Calculated properties

Formula, Space group, lab value, Method, Result
MnSb2O6, P42/mnm, "MnSb2O6 (trigonal chiral layered, P321): saturation moment per atom = 0.5444 μB (powder, in a saturating field, 2.4 K, pulsed-field magnetisation)", r²SCAN, magnetic moment 0.0 μB/atom
monoclinic KAgPO4, "C2/c, No. 15", -, r²SCAN, maximum on-site magnetic moment 0.46 Bohr magnetons; magnetization 0.00 T; energy by which FM order is favored over the best competing order -10 meV per magnetic atom